Simulation summary

Within r²SCAN, a neutral V-on-Sn antisite (10-fold site) in ZrV6Sn4 (C2/m) (33-atom cell) is found to have a density of states within about 0.4 eV of the Fermi energy of 0.678 states/eV per atom.
Within PET-OMat-S+D3(BJ) (machine-learned potential), YScVAsO<sub>8</sub> (I-4m2, No. 119) is found to have an elastic-constant Debye temperature T<sub>D</sub> of 503.7 K.
KFeO2 (I-42d) was studied in optB86b-vdW, where its max. atomic spin moment m<sub>s</sub> equals 3.436 μ_B. Experiment gives KFeO2 (Pbca) an ordered moment of 3.91 μB (for Fe, neutron powder diffraction).
The (010) surface of MnRhP (Pnma) (5.4 Å film) was studied in HSE (remark: doubtful: the result may owe much to the strain of another method's geometry), where its max. atomic spin moment m<sub>s</sub> equals 3.996 μ_B.
RuPb<sub>2</sub> (P4/mmm, No. 123) was studied in GAM, where its density of states within about 0.4 eV of the Fermi energy equals 1.095 states/eV per atom.
A neutral Rb vacancy in Rb2MgMnF6 (P4/mmm) (30-atom cell) was studied in DD-r2SCANH (remark: not the ground state), where its calculated maximum gap around the Fermi energy equals 3.563 eV, its net spin magnetisation per cell equals 14 μ_B and its max. atomic spin moment m<sub>s</sub> equals 4.666 μ_B.
Te substituting for Ge in thortveitite-type In2Ge2O7 (C2/m) (1 in 6) was studied in HSE, where its calculated maximum gap around the Fermi energy equals 2.595 eV and its calculated highest occupied to lowest unoccupied eigenvalue gap equals 2.595 eV. In the lab, undoped In2Ge2O7 (C2/m) shows a band gap of 4.43 eV.
A Pb dopant on an In site (site 2 of 7) in In<sub>7</sub>GaSe<sub>6</sub>S<sub>2</sub> (P3m1, No. 156) (site fraction 1/21) was studied in rVV10, where its calculated maximum gap around the Fermi energy equals 0.265 eV and its calculated highest occupied to lowest unoccupied eigenvalue gap equals 0.000 eV.
a Li<sub>2</sub>TiN<sub>2</sub>(11-20) slab (P-3m1, No. 164) (7.6 Å slab) was studied in GW (G0W0 from r2SCAN), where its calculated bandgap energy equals 2.56 eV.
a TiNbFe<sub>4</sub>(10-10) slab (P-3m1, No. 164) (12.1 Å slab) was studied in GGA-PBEsol (remark: doubtful), where its E<sub>surf</sub> equals 3.06 J/m².
Ga substituting for In (site 2 of 2) in monoclinic InVO4 (C2/m) (1 in 4) was studied in r²SCAN, where its ΔE<sub>sub</sub> equals 0.00 eV.
Within HSE, a La<sub>2</sub>Fe<sub>2</sub>O<sub>3</sub>S<sub>2</sub>(100) slab (I4/mmm, No. 139) (3.9 Å slab) is found to have a CBM depth below vacuum of 3.63 eV.